First-principles data

formula; space group; case; functional; remark; result; experimental value
CdHgAsCl; P3m1; -; PBE+D3(BJ); -; electronic DOS in a window of about ±0.2 eV centered on the Fermi energy 0.142 states/eV per atom; -
WMoSe4; P-6m2; -1.2% biaxial strain in the (0001) plane; HSE06@PBE; -; calculated E_g^dir 2.069 eV; unstrained WMoSe4 (alloy, P63/mmc): smallest direct gap 1.6 eV (80 K, reflectance)
WC-type TaC; P-6m2; -; SCAN; -; "electronic DOS in a window of about ±0.2 eV centered on the Fermi energy 0.768 states/eV per atom; avg. Fermi velocity v_F 3.931 10⁵ m/s"; -
Ge2Si3C3Sn2; P3m1; -; DFT-PBE; -; mean atomic volume 17 Å³/atom; -
ordered Ge₀.₅Si₂.₅N₄; R-3m; under 9 GPa; GFN1-xTB (tight binding); -; calculated energy gap 2.4 eV; -
PbSnSSe; R3m; -1.6% isotropic strain within the (0001) plane; LAK; doubtful: it relaxed to a cell whose proportions differ from the given one's by over 8%; "strain energy 2.869 meV/atom; mean in-plane stress σ_∥ (positive = tensile) -0.922 GPa"; -
Cu₆PtNi; P4/mmm; -; DFT (LDA); -; electronic DOS in a window of about ±0.2 eV centered on the Fermi energy 0.488 states/eV per atom; -
InGaO3; R-3; -2.4% uniaxial strain along [1-100], other dimensions held; DFT-PBEsol; -; CBM effective mass 0.18 m_e; -
CsRbMnCl₄; I4mm; magnetic ordering: ferromagnetic; PW91; -; largest atomic spin magnetic moment 4.348 μ_B; -
AgCdVO₄; Pnma; -2.4% strain applied along the [001] axis; DFT-PBE; -; "longest O–neighbour distance in the first coordination sphere 1.790 Å; strain averaged over the two transverse directions 0.876 %"; -
vacancy-ordered double perovskite Cs2TeCl6; Fm-3m; +2% biaxial strain in the (001) plane; DFT-PBEsol; -; static dielectric constant 8; -
layered hexagonal AlN; -; -; HSE06@PBE; -; calculated E_g^dir 4.517 eV; AlN (F-43m): smallest direct gap 5.93 eV (film, spectroscopic ellipsometry)
Mg3Sb2P4; P-43m; +3.6% biaxial strain in the (001) plane; DFT-PBE; -; "electronic DOS in a window of about ±0.2 eV centered on the Fermi energy 0.206 states/eV per atom; mean in-plane stress σ_∥ (positive = tensile) 2.285 GPa"; -
NaAgSe; P4/nmm; -; PBE+D3(BJ); -; lowest ω_opt(Γ) (< 0 if imaginary) 44.36 cm-1; -
CaNiGeH; P4/nmm; -1% biaxial strain in the (100) plane; DFT-PBEsol; -; mean atomic volume 15 Å³/atom; unstrained CaNiGeH (P4/nmm): volume 15.52 Å³/atom (diffraction)
TiWN₂; P-6m2; P-6m2 chemical order, 8% hetero-pairs; DFT-r2SCAN; -; electronic DOS in a window of about ±0.4 eV centered on the Fermi energy 0.526 states/eV per atom; -